compound & symmetry & system & theory & remark & result & experiment \\
\hline
Zr5SiN8 & F-43m & - & PBEsol & doubtful & average ε_∞ 11.69; zero-frequency electronic refractive index (directional average) 3.419 & - \\
SnRbCsBr3I3 & C2 & - & PBEsol & - & cell parameter a 10.79 Å; b lattice parameter 11.64 Å; unit-cell parameter c 7.698 Å; theoretical density 4.571 g/cc; average nearest-neighbour interatomic distance 2.931 Å; angle β between the conventional lattice vectors a and c 134.0 ° & - \\
ordered PbS0.5Se0.5 & Pmmn & P = 1.5 GPa & PBE+rVV10L & - & calculated minimum direct energy gap 0.323 eV & PbS0.5Se0.5 (alloy, Fm-3m) at ambient pressure: band gap = 0.33 eV (300 K) \\
AlOs2Ta & Fm-3m & - & PBEsol & without LO-TO splitting & highest-frequency Γ mode without LO–TO splitting 311 cm⁻¹ & - \\
Co2FeMn & Cmm2 & - & PET-OMat-S (machine-learned potential) & - & heat of formation 0.06 eV atom⁻¹ & - \\
MgS & P6_3mc & -1.5% uniaxial deformation along [1-100] & PBE & - & atomic volume 22.9 Å^3/atom & unstrained MgS (Fm-3m): volume = 17.61 Å³/atom (diffraction) \\
Pt3NiSi4 & Pm & biaxially strained by +2.4% in the (001) plane & PBE & - & cell parameter a 5.635 Å; b lattice parameter 3.657 Å; unit-cell parameter c 5.806 Å; theoretical density 10.50 g/cc; average nearest-neighbour interatomic distance 2.395 Å; shortest Ni nearest-neighbour distance 2.370 Å & - \\
PtPdS4O10 & P-1 & - & rVV10 & - & theoretical density 4.157 g/cc; average nearest-neighbour interatomic distance 1.620 Å; cell parameter a 6.261 Å; b lattice parameter 6.474 Å; unit-cell parameter c 6.600 Å; S-site bond length averaged over the 3 nearest neighbours 1.595 Å & - \\
MoHfO5 & Pm & - & GLLB-SC & - & calculated band gap E_g 1.75 eV & - \\
PbSeO3 & - & isolated sheet, both in-plane lattice constants changed by -1.5% & PBE0@PBE & - & calculated minimum direct energy gap 5.835 eV & - \\
WGa3In3O12 & R3 & biaxially strained by -1% in the (0001) plane & r2SCAN+rVV10 & - & strain energy 1.835 meV per atom; mean in-plane stress (negative in compression) -2.236 GPa & - \\
ordered CdS0.25Te0.75 & Pmm2 & keeping the Hg4STe3 lattice & PBEsol & - & calculated minimum direct energy gap 0.405 eV & - \\
ordered Hg0.5Zn0.5S & P3m1 & biaxially strained by -2% in the (0001) plane & PET-OMat-S (machine-learned potential) & - & strain energy 5.730 meV per atom; mean in-plane stress (negative in compression) -2.001 GPa & - \\
AlBN2 & R3m & biaxially strained by -1% in the (0001) plane & PBEsol & doubtful & harmonic average of the effective mass of holes over crystal directions 0.716 m_e & - \\
CdCaGeP2 & P6_3mc & +2% axial strain along [11-20] at fixed cross-section & PBE & - & strain energy 2.709 meV per atom; applied uniaxial stress (σ > 0 for tension) 1.769 GPa & - \\
GeSb2S2Te2 & R3m & - & LDA & - & electron effective mass m* 0.17 m_e & - \\
rock-salt PbTe & - & -1.2% uniaxial deformation along [001] & GFN1-xTB (tight binding) & - & strain energy 4.551 meV per atom; applied uniaxial stress (σ > 0 for tension) -4.087 GPa & - \\
ordered In0.5Al0.5As0.5Sb0.5 & R3m & - & PET-MAD-S 1.6 (machine-learned potential) & - & elastic stiffness c44 21.17 GPa; Poisson's ratio from the Hill-averaged bulk and shear moduli 0.294; empirically estimated Vickers hardness 3.769 GPa; aggregate compressional wave velocity V_P 4.193 km/s; shear sound speed (polycrystalline) 2.265 km/s; Debye temperature derived from elastic moduli 245.3 K & - \\
Cu2ZnTiSe4 & I-42m & - & PBE & - & electron effective mass m* 1.15 m_e & - \\
tetragonal TiPbO3 & P4mm & biaxially strained by +0.8% in the (110) plane & GW (G0W0@PBE) & - & calculated band gap E_g 3.58 eV & - \\
NiPdGe & P3m1 & - & r2SCAN+rVV10 & - & average DOS within approximately ±0.2 eV of the Fermi level 0.467 states/eV per atom & - \\
TiLa2CaO6 & P2_1/c & - & LDA & - & heat of formation -3.60 eV atom⁻¹ & - \\
NbTa2N3 & P-6 & biaxially strained by -1% in the (0001) plane & PBEsol & - & cell parameter a 5.135 Å; unit-cell parameter c 2.911 Å; theoretical density 12.41 g/cc; average nearest-neighbour interatomic distance 2.063 Å; shortest Ta nearest-neighbour distance 2.020 Å; longest center-to-vertex distance in the Ta coordination polyhedron 2.142 Å & - \\
PdLiKBr4 & Pmmm & - & LDA & - & heat of formation -1.33 eV atom⁻¹ & - \\
Al3In3PSb5 & P3m1 & - & LDA & - & atomic volume 29.6 Å^3/atom & - \\
O3-CoNaO2 & R-3m & -3% uniaxial deformation along [0001] & PBE & - & calculated band gap E_g 1.04 eV & - \\
ordered GaP0.5Sb0.5 & P-4m2 & biaxially strained by +0.5% in the (001) plane & PBEsol & - & lattice strain perpendicular to the (001) planes -0.437 % & - \\
Y2Ga3Sb5 & Imm2 & - & PBEsol & - & calculated band gap E_g 0.00 eV & - \\
Sn2Pb3O7 & I4/mmm & - & optB88-vdW & - & atomic volume 15.2 Å^3/atom & - \\
ordered Ga0.5Al1.5O3 & R3 & biaxially strained by +1.5% in the (11-20) plane & PBEsol & - & calculated minimum direct energy gap 4.561 eV & Ga0.5Al1.5O3 (alloy, R-3c): band gap = 7.88 eV (film, XPS energy-loss onset) \\
ordered Hf0.25Zr0.75O2 & R-3m & - & MACE-MPA-0+D3(BJ) (machine-learned potential) & - & Hill shear modulus 90.89 GPa; E_VRH 242.7 GPa; elastic stiffness c11 363.5 GPa; elastic stiffness c12 156.9 GPa; elastic stiffness c13 215.0 GPa; elastic stiffness c33 306.9 GPa & - \\
perovskite AlTi3N & - & biaxially strained by +1.5% in the (001) plane & MACE-MPA-0 (machine-learned potential) & - & strain energy 5.147 meV per atom; mean in-plane stress (negative in compression) 3.814 GPa & - \\